DFT results

crystal, symmetry, case, functional, remark, result, measured
Hf3NbO8, Cmmm, +4.5% uniaxial strain along [010], DFT-PBEsol, -, calculated VBM–CBM gap 0.00 eV, -
Nb2RuCo3, "R-3m, no. 166", +1.5% isotropic strain within the (0001) plane, SCAN, -, density of states within about 0.2 eV of the Fermi energy 1.447 states/eV per atom, -
Cu3NbSeTe3, "R3m, no. 160", -, DFT-PBEsol, -, lattice constant a 8.145 angstrom; c lattice constant 10.19 angstrom; mass per unit volume 6.341 g/cm^3; ⟨d_NN⟩ 2.487 angstrom, -
TaMoSi2C4, "P3m1, no. 156", "P3m1-ordered, unlike-pair fraction 20%", DFT-r2SCAN, -, calculated VBM–CBM gap 0.00 eV, -
ScCuS2, "R-3m, no. 166", -, HSE03, -, CBM effective mass 0.71 m_0, -
RuAs4, "C222_1, no. 20", -, optB88-vdW, -, V/N 20.0 Å3/atom, -
Ga5AlSb4As2, "Cm, no. 8", -, PET-OMat-S (machine-learned potential), -, V/N 27.9 Å3/atom, -
rock-salt RbF, Fm-3m, "+2% uniaxial strain along [110], other dimensions held", DFT-PBEsol, -, lowest optical-branch frequency at the BZ center (negative for an imaginary mode) 132.9 cm^-1; mean electronic dielectric constant ε_∞ 2.124; polarization-averaged long-wavelength refractive index 1.457, "unstrained RbF (NaCl type, Fm-3m): electronic permittivity 1.9 (infrared reflectivity oscillator fit), refractive index 1.398 (at 589 nm, 291 K)"
Sr2IrO4, P2/m, -, DFT-PBEsol, -, lowest optical-branch frequency at the BZ center (negative for an imaginary mode) 64.51 cm^-1, -
Co2PtNi, "P4/mmm, no. 123", -, PBEsol+DMFT, -, calculated VBM–CBM gap 0.00 eV, -
Zr4MoN5, "R-3m, no. 166", -, SOGGA, -, density of states within about 0.2 eV of the Fermi energy 0.451 states/eV per atom, -
In2Zr2Se3S3, "Pm, no. 6", +1% isotropic strain within the (001) plane, DFT-PBEsol, -, V/N 23.5 Å3/atom, -
FeCu7, "Fm-3m, no. 225", -, DFT-PBEsol, not the ground state, density of states within about 0.2 eV of the Fermi energy 0.890 states/eV per atom; spin polarisation near the Fermi level -70.18 %; Hill shear modulus 59.79 GPa; VRH Young's modulus 160.2 GPa; elastic stiffness c11 209.0 GPa; elastic stiffness c12 144.8 GPa, -
MgHfN2, "P3m1, no. 156", -, DFT-PBEsol, -, elastic stiffness c33 370.0 GPa; elastic stiffness c44 24.71 GPa; ν_VRH 0.338; polycrystalline P-wave velocity 5.905 km/s; transverse elastic wave velocity in the polycrystal 2.921 km/s; Θ_D (elastic) 423.4 K, -
CsCl-type ruthenium monoaluminide, -, -, HISS+SOC, -, density of states within about 0.2 eV of the Fermi energy 0.565 states/eV per atom; mean magnitude of the group velocity on the Fermi surface 6.897 10⁵ m/s, -
TaPd2, "Immm, no. 71", -, LAK, -, density of states within about 0.2 eV of the Fermi energy 0.549 states/eV per atom; mean magnitude of the group velocity on the Fermi surface 5.440 10⁵ m/s, -
LiBGeS4, C2, -, MS1, -, CBM effective mass 0.64 m_0, -
Pd8Al, I4/mmm, -, EAM (force field), without LO-TO splitting, maximum zone-center phonon frequency (no LO-TO splitting) 273 cm^-1, -
C2H6Cl5TaTe, "Cmc2_1, no. 36", at 2 GPa, r2SCAN+rVV10, doubtful, CBM effective mass 3.35 m_0, -
B19 TiAu, "Pmma, no. 51", -, EAM (force field), -, V/N 17.9 Å3/atom, TiAu (Pm-3m): volume 17.23 Å³/atom (diffraction)
W2Pd2AgAu, "Imma, no. 74", at 4 GPa, DFT-PBEsol, -, density of states within about 0.4 eV of the Fermi energy 0.443 states/eV per atom, -
TeSe3O, "P1, no. 1", "(001) plane strained biaxially by +3%, remaining dimensions unchanged", DD-r2SCANH, -, calculated lowest direct bandgap 1.915 eV, -
FrLiHgTe2, "I-4m2, no. 119", -, PET-MAD-S 1.6 (machine-learned potential), -, elastic stiffness c44 12.36 GPa; ν_VRH 0.258; polycrystalline P-wave velocity 2.424 km/s; transverse elastic wave velocity in the polycrystal 1.385 km/s; Θ_D (elastic) 139.7 K, -
O3-NaScO2, -, applied [0001]–[1-100] shear of +6.75%, DFT-HSE06, -, calculated lowest direct bandgap 6.553 eV; energy relative to the unstrained structure 9.069 meV atom⁻¹; shear component of the stress tensor 3.783 GPa, -